| Compound | Space group | System | Theory | Result | experiment |
|---|---|---|---|---|---|
| InSc2N3 | Immm | - | PBE0 | computed energy gap 3.0 eV | - |
| ScBa2BiO6 (scandium barium bismuth oxide) | P4/mmm, no. 123 | - | GGA-PBEsol | E_form -2.4 eV atom⁻¹ | - |
| rock salt silver chloride | Fm-3m, no. 225 | uniaxial strain ε = -1.5% along [001] | GFN1-xTB (tight binding) | computed energy gap 1.8 eV | unstrained AgCl (Fm-3m): band gap 3.0 eV |
| PbGe4S5 | I4/mmm | - | GGA-PBEsol | density 5.263 g cm⁻³; ⟨d_NN⟩ 2.558 Å; cell length a 3.885 Å; c lattice constant 27.51 Å; average of the 6 shortest interatomic distances from the Ge site 2.732 Å | - |